At the r2SCAN+rVV10+SOC level, C1 Ge3 Pb4 in P$\bar{4}$m2 shows an E$_f$ of 0.66 eV per atom.

At the PBEsol level, Au2PSe4 in I-42m shows a B$_0$ of 34 GPa.

According to optB88-vdW, Ir1 O2 in P4$_2$/mnm (+3.38% shear strain between [100] and [001]) has a lowest zone-center optical phonon frequency (negative if imaginary) of 130.9 cm-1.

According to PBEsol, KNaMg2As2 in P4mm has an E$_f$ of -0.64 eV per atom.

According to r²SCAN, Al2 As1 Ga2 P2 Sb1 in Pmm2 (remark: doubtful) has a directional harmonic mean hole mass ⟨1/m$_h$*⟩⁻¹ of 0.338 m_0.

According to OFR2, Hg3 La4 Zn1 in P4/mmm (at 8 GPa) has a volume of 24.8 Å³ per atom.

According to HISS, Nb2 O7 Pb2 in Cmc2$_1$ has a calculated lowest direct bandgap of 4.579 eV and a directional harmonic mean hole mass ⟨1/m$_h$*⟩⁻¹ of 1.304 m_0.

According to HSE06, Ba2 O6 Ru1 Tl1 in Fm$\bar{3}$m (remark: not the ground state) has a largest local spin magnetic moment μ$_{spin}$ of 1.844 Bohr magnetons.

According to optB88-vdW, Ba4Zn5Bi in C2/m has an E$_f$ of -0.37 eV per atom.

According to PBEsol, Ba2 F2 Fe1 O2 in I4/mmm has a single-crystal elastic constant C13 of 63.01 GPa, a single-crystal elastic constant C33 of 149.4 GPa, a single-crystal elastic constant C44 of 41.31 GPa, a largest local spin magnetic moment μ$_{spin}$ of 2.817 Bohr magnetons, a VRH Poisson's ratio of 0.286 and a longitudinal wave velocity of the polycrystalline aggregate of 4.764 km s⁻¹.

At the LDA level, PtAg3 in C2/m shows a lowest zone-center optical phonon frequency (negative if imaginary) of 82.67 cm-1.

At the PET-OMAD-S (machine-learned potential) level, Au1 Ti2 V1 in Ama2 shows a volume of 15.2 Å³ per atom.

According to rev-vdW-DF2, S1 Se1 W1 in R3m (at 4 GPa) has a volume of 17.9 Å³ per atom.

When unstrained Cu4 Pd1 (P42/m) is measured, the volume is 12.44 Å³/atom (diffraction). According to MACE-MPA-0 (machine-learned potential), Cu4 Pd1 in I4/m (+0.75% uniaxial strain along [001]) has a volume of 12.8 Å³ per atom.

According to HSE06, Cd3 Se2 Te3 Zn2 in R3m (-1.5% biaxial strain in the (0001) plane) has a volume of 29.6 Å³ per atom.

At the PBEsol level, Na3H2At in I4/mmm (-2% biaxial strain in the (001) plane) shows a calculated band gap of 3.22 eV.

According to r²SCAN, Ba2 Cd3 Ge4 Mg1 in C222 (+0.5% biaxial strain in the (001) plane) has a longest Mg–neighbour distance in the first coordination sphere of 2.771 Å and a strain along the (001) plane normal of -0.404 %.

At the r2SCAN+SOC level, F3 Ni1 in Pm$\bar{3}$m (on the lattice of TiF3) shows a maximum absolute local orbital moment of 0.104 Bohr magnetons.

At the PBEsol level, As1 Ga2 In1 N2 in Imm2 (-0.75% biaxial strain in the (001) plane) shows a lowest zone-center optical phonon frequency (negative if imaginary) of 61.07 cm-1.

At the r²SCAN level, As1 In4 P2 Sb1 in P3m1 (at 1 GPa) shows a lowest zone-center optical phonon frequency (negative if imaginary) of 30.73 cm-1.

According to HISS, LaAuN in P4/nmm has a B$_0$ of 119 GPa.

According to PBEsol, Mg3 Ru1 Ti2 in P4/mmm has a volume of 18.2 Å³ per atom.

At the rSCAN level, Al5 As4 Bi3 In2 in R3m (remark: doubtful: it includes the strain energy of another functional's geometry) shows an E$_f$ of -0.26 eV per atom.

In the lab, unstrained Ga1 Li1 S2 (orthorhombic Pna21) shows a band gap of 4.15 eV (single crystal, optical absorption). At the HSE06 level, Ga1 Li1 S2 in I$\bar{4}$2d (on the lattice of LiAlS2) shows a calculated lowest direct bandgap of 4.294 eV.

According to MACE-MPA-0 (machine-learned potential), Ba1 Cl6 La1 Na1 in P3 (on the lattice of NaBaLaBr6) has a lowest zone-center optical phonon frequency (negative if imaginary) of 31.52 cm-1.

At the PBEsol level, CsScSeTe in R3m shows an electron effective mass m* of 0.57 m_0.

In the lab, InN (F-43m) shows a band gap of 0.61 eV (zincblende, direct). According to optB88-vdW, cubic InN has a calculated band gap of 0.00 eV.

According to PBEsol, Al1 Cu1 Se3 Zn1 in Cm (remark: doubtful) has a low-frequency dielectric constant of 10.7.

At the r²SCAN level, Ag2 In1 O4 Sc1 in P$\bar{3}$m1 (remark: doubtful) shows a directional harmonic mean hole mass ⟨1/m$_h$*⟩⁻¹ of 0.778 m_0.

According to optB88-vdW, MgCd2ZnSSe3 in Pm has a calculated lowest direct bandgap of 0.761 eV.

At the r²SCAN level, Co4 Gd1 Mn1 in F$\bar{4}$3m (remark: not the ground state) shows a lowest zone-center optical phonon frequency (negative if imaginary) of 131.6 cm-1.

At the r2SCAN+SOC level, Al4 Ir1 Si2 Sr1 in P4/mmm shows a volume of 18.5 Å³ per atom.